At the DFT-HSE06 level, CoTi2WN5 (Cm) shows an average volume per atom of 10.6 Å³ per atom.
At the optB86b-vdW level, CO2 (#19) shows an average volume per atom of 11.3 Å³ per atom. Measurements on CO2 (Pa-3) find a volume of 14.82 Å³/atom (150 K, diffraction).
At the r2SCAN+U+rVV10 level, MnF2 (Pbcn) shows an average volume per atom of 12.7 Å³ per atom. When MnF2 (P42/mnm) is measured, the volume is 13.10 Å³/atom (diffraction).
According to DFT-r2SCAN, GaV3Mo16S32 (#215) has an average volume per atom of 18.2 Å³ per atom.
According to r2SCAN+rVV10, chalcopyrite CuAlSe2 has an average volume per atom of 21.4 Å³ per atom. When it is measured, the volume is 21.54 Å³/atom (diffraction).
According to r2SCAN+rVV10, Ca2ZrS4 (#62) has an average volume per atom of 22.4 Å³ per atom.
According to DFT-r2SCAN, Pd8AuAl2 (#12) has an average volume per atom of 14.9 Å³ per atom.
According to DFT-r2SCAN, CrCoAl2 (P4/mmm) has an average volume per atom of 13.0 Å³ per atom.
At the r2SCAN+U level, NiSc2O5 (#135) shows an average volume per atom of 10.8 Å³ per atom.
According to DFT-r2SCAN, K2ReCl2F4 (#62) has an average volume per atom of 21.6 Å³ per atom.
According to r2SCAN+rVV10, CdSn2As2 (#166) has an average volume per atom of 24.2 Å³ per atom.
At the r2SCAN+rVV10 level, TlInSiF6 (Fmm2) shows an average volume per atom of 15.8 Å³ per atom.
At the DFT-r2SCAN level, Fe3NbO6 (#9) shows an average volume per atom of 11.3 Å³ per atom.
According to r2SCAN+U+rVV10, Y2BiNiO6 (#69) has an average volume per atom of 12.7 Å³ per atom.
According to r2SCAN+U, Mn2AlO2F3 (#8) has an average volume per atom of 11.7 Å³ per atom.
According to DFT-r2SCAN, Sr9LaNi5O20 (#79) has an average volume per atom of 12.7 Å³ per atom.